Computed values

PET-OMAD-S (machine-learned potential) run on cubic Cs2CuAlCl6 (No. 225) finished: formation energy = -1.53 eV per atom
rev-vdW-DF2 run on trigonal ordered As2Se0.5S0.5 (No. 156) finished: formation energy = -0.06 eV per atom
RPBE run on orthorhombic Hf3SnO8 (No. 25) (remark: doubtful: it includes the strain energy of another functional's geometry) finished: formation energy = -2.72 eV per atom
TPSS run on orthorhombic ordered Sn0.125Si0.375Ge0.5 (No. 24) (remark: doubtful: it includes the strain energy of another functional's geometry) finished: formation energy = 0.07 eV per atom
PBE run on monoclinic TeCr3O8 (No. 6) finished: formation energy = -1.53 eV per atom
PBEsol run on tetragonal RuCoAl2 (No. 107) finished: formation energy = -0.63 eV per atom
r2SCAN+rVV10 run on TiNbCN (R3m) (remark: doubtful: it includes the strain energy of another functional's geometry) finished: formation energy = -1.23 eV per atom
PBEsol run on tetragonal ordered Zr0.5Ti0.5O2 (No. 119) finished: formation energy = -3.28 eV per atom [experimental value: ZrTiO4 (alloy, Pbcn): formation enthalpy -2024 kJ/mol (298.15 K, oxide-melt solution calorimetry)]